First-principles data

cubic SRO; r2SCAN; electronic density of states near the Fermi level (within about 0.2 eV): 0.231 states/eV per atom; DOS spin polarization near EF: -64.88 %; max. atomic spin moment ms: 1.436 μ_B; vs observed: SrRuO3 (Pnma): ordered moment = 1.4 μB (for Ru, at a low temperature, by neutron diffraction, on a powder)
In2AlP3 (P3m1), +0.8% axial strain in the [0001] direction; WC; calculated energy gap: 0.9 eV
GaBNP (P-6m2), (0001) biaxial strain, ε = -2.4%; PBE+D4; volume: 14 Å³/atom
Y2ScInN4 (I4/mmm), +2% biaxial strain in the (110) plane; PBE; volume: 14 Å³/atom
TaNbC2 (P-6m2), biaxially strained by +2.25% in the (10-10) plane, cell otherwise fixed; PBEsol; average nearest-neighbor distance: 2.281 Å; minimum distance from C to its nearest neighbors: 2.279 Å; longest C–neighbour distance in the first coordination sphere: 2.299 Å
TaNb3V2N6 (P3m1), -0.75% biaxial strain in the (0001) plane; PBE; volume: 10 Å³/atom
HfCo5NiGe6 (Cmm2); r2SCAN; calculated energy gap: 0.0 eV
Lu2ScMg9 (P-3m1); PBE; electronic density of states near the Fermi level (within about 0.4 eV): 0.797 states/eV per atom
Ga2NP (P-6m2); rev-vdW-DF2 (remark: doubtful); electronic density of states near the Fermi level (within about 0.2 eV): 0.066 states/eV per atom
InSn4 (Ccce); LDA; volume: 27 Å³/atom
ZrSi (F-43m), at 12 GPa; PBE; volume: 24 Å³/atom; vs observed: ZrSi (Cmcm) at ambient pressure: volume = 17.49 Å³/atom (diffraction)
ZnHfP2 (R3m), pressurized to 1 GPa; PBE; cell length a: 4.040 Å; cell parameter along the c axis: 19.23 Å; density ρ: 5.604 g cm⁻³; average nearest-neighbor distance: 2.429 Å; minimum distance from Hf to its nearest neighbors: 2.430 Å; longest Hf–neighbour distance in the first coordination sphere: 2.529 Å
HfWO2 (P-6); PET-OMat-S (machine-learned potential); lowest ω_opt(Γ) (< 0 if imaginary): -150.5 cm-1
Ag3Cu4Al3 (P3m1), (0001) biaxial strain, ε = +3%; PBEsol; electronic density of states near the Fermi level (within about 0.2 eV): 0.260 states/eV per atom; avg. in-plane stress (+ = tension): 4.495 GPa
Sc2V2NiCu (P4/mmm); PET-OMat-S (machine-learned potential); volume: 16 Å³/atom
cubic Li3Bi (Fm-3m), +2.4% biaxial strain in the (001) plane, other dimensions held; PBE; directional harmonic mean hole mass ⟨1/mh*⟩⁻¹: 0.218 mₑ; strain energy per atom: 4.095 meV per atom; avg. in-plane stress (+ = tension): 1.326 GPa